1. La8Ge5Se (#82): r2SCAN meta-GGA formation enthalpy -1.12 eV atom⁻¹
2. Ca4AsBr5 (#65): r2SCAN meta-GGA cell volume per atom 30.9 Å³/atom
3. LaAs2 (#14): HSE06 hybrid DFT calculated bandgap energy 0.42 eV
4. MnPd5 (P-62m): r2SCAN meta-GGA magnetization μ_0M (r2SCAN) 0.72 T, self-consistent anisotropy field Ba at the r2SCAN level 4.51 T, self-consistent r2SCAN energy-product limit 102 kJ/m³, self-consistent magnetic hardness factor κ at the r2SCAN level 1.77
5. NiVO4 (#12): HSE06 hybrid DFT maximum magnetic moment on an individual atom 0.90 μB, magnetization 0.18 T, min(E_non-FM) − EFM -0.6 meV per magnetic atom
6. GeV2O6 (#2): r2SCAN+DMFT on the frontier bands at 600 K, paramagnetic calculated paramagnetic-state energy gap from dynamical mean-field theory applied to the frontier bands 1.84 eV, long-lived local moment from DMFT on the frontier bands 1 μB
7. MgGaAlS4 (#82): r2SCAN meta-GGA cell volume per atom 22.1 Å³/atom
8. Sc7GeS5 (#63): r2SCAN meta-GGA net magnetization 0.00 μB per atom
9. lammerite-beta (Cu3(AsO4)2) (P21/c): r2SCAN+U mass per unit volume 5.02 g/cm^3, energy relative to the most stable decomposition products -15 meV/atom; vs experiment: Cu3(AsO4)2 (monoclinic, P21/c): density 5.16 g/cm³
10. YAl2Si2 (#164): the RPA on the volume (on r2SCAN's orbitals) V0 (RPA) 20.03 Å³/atom; vs experiment: volume 20.06 Å³/atom (diffraction)
11. Cu2AlBSe4 (#82): r2SCAN meta-GGA net magnetization 0.00 μB per atom
12. ErPSe4 (#142): HSE06 hybrid DFT (remark: 4f levels left out) calculated direct band gap 2.28 eV
13. Ca5Al2 (#72): r2SCAN meta-GGA formation enthalpy -0.17 eV atom⁻¹
14. PdPS (Pbcn): r2SCAN+rVV10 net magnetization 0.00 μB per atom
15. Fe3NiP2 (P-62m), double counting: fixed, bands: r2scan, kelvin: 300: r2SCAN+DMFT at 300 K with a fixed double counting relative DMFT spectral weight of the magnetic ions at the poorer gap edge (taken as 0 for no gap or a gap set by a wide band) 0.00 %
16. ordered CdGeAs0.5P1.5 (#5): r2SCAN meta-GGA G 37 GPa, Young's modulus E 94 GPa
17. Gd3NbO7 (Cmcm): r2SCAN meta-GGA (remark: the magnetic order is undecided) net magnetization 0.64 μB per atom
18. antiperovskite Mg3AsN (Pm-3m): r2SCAN meta-GGA net magnetization 0.00 μB per atom
19. PbZrO4 (#88): r2SCAN meta-GGA mass per unit volume 8.23 g/cm^3, energy relative to the most stable decomposition products 46 meV/atom, cohesive energy 5.59 eV atom⁻¹
20. arsenopyrite-type FeSbS: r2SCAN+rVV10 incompressibility 134 GPa
21. La3SnO6 (R-3): HSE06 hybrid DFT calculated direct band gap 3.45 eV, mass per unit volume 6.02 g/cm^3, energy relative to the most stable decomposition products 97 meV/atom
22. alpha-Li3N: derived from diffusion Monte Carlo on cohesion (with LDA's fixed nodes) and from the RPA on formation and cohesion (on r2SCAN's orbitals) cohesive energy missed by the RPA 0.13 eV atom⁻¹
23. Ho4AlSe2 (Cmcm), (012) surface: r2SCAN+rVV10 work function 3.72 eV
24. Co21Sn2B6 (#225), double counting: fixed, bands: r2scan, kelvin: 300: r2SCAN+DMFT at 300 K with a fixed double counting relative DMFT spectral weight of the magnetic ions at the poorer gap edge (taken as 0 for no gap or a gap set by a wide band) 0.00 %
25. Eu3HgO (#221): r2SCAN meta-GGA calculated bandgap energy 0.00 eV
26. Cd3Se2S (#36): HSE06 hybrid DFT calculated bandgap energy 1.78 eV
27. rhombohedral GeSe: G0W0 with spin-orbit coupling calculated bandgap energy 0.62 eV; vs experiment: GeSe (Pnma): band gap 1.13 eV (single crystal, room-temperature absorption)
28. BaPd2In (#62): r2SCAN meta-GGA formation enthalpy -0.66 eV atom⁻¹
29. Heusler Pd2MnGe (#225): r2SCAN meta-GGA net magnetization 1.08 μB per atom; vs experiment: saturation moment per atom 0.8 μB (L2_1, additional phase present)
30. Y2CoRu3 (#166), (01-12) slab: r2SCAN meta-GGA surface energy 1.90 J/m^2
31. InAsO4 (#88): r2SCAN meta-GGA net magnetization 0.00 μB per atom
32. PrCo4As12 (#204): r2SCAN meta-GGA (remark: 4f moments left out) maximum magnetic moment on an individual atom 0.64 μB, magnetization 0.118 T, Fermi-level spin polarization magnitude 71 %, min(E_non-FM) − EFM 28 meV per magnetic atom